Computed values

| Formula | Symmetry | System | Theory | Result | observed |
|---|---|---|---|---|---|
| trigonal In$_3$GaSe$_3$S | P3m1 | - | LDA | calculated band gap 0.25 eV | - |
| orthorhombic Co$_3$Ni$_2$Si$_{10}$ (cobalt nickel silicide) | Immm | (100) plane strained biaxially by -3% | SevenNet-l3i5 (machine-learned potential) | average volume per atom 12.6 Å³/atom | - |
| TeO2 | P43212 | +0.8% biaxial strain in the (001) plane | GGA-PBE | low-frequency dielectric constant 24.6 | unstrained TeO2 (paratellurite, P41212): static permittivity = 23.44 (single crystal, 300 K) |
| rhombohedral arsenic triiodide (AsI$_3$) | R-3 | ε_[1-100] = +1.6%, uniaxial | rev-vdW-DF2 | average volume per atom 37.1 Å³/atom | unstrained AsI3 (R-3): volume = 40.19 Å³/atom (diffraction) |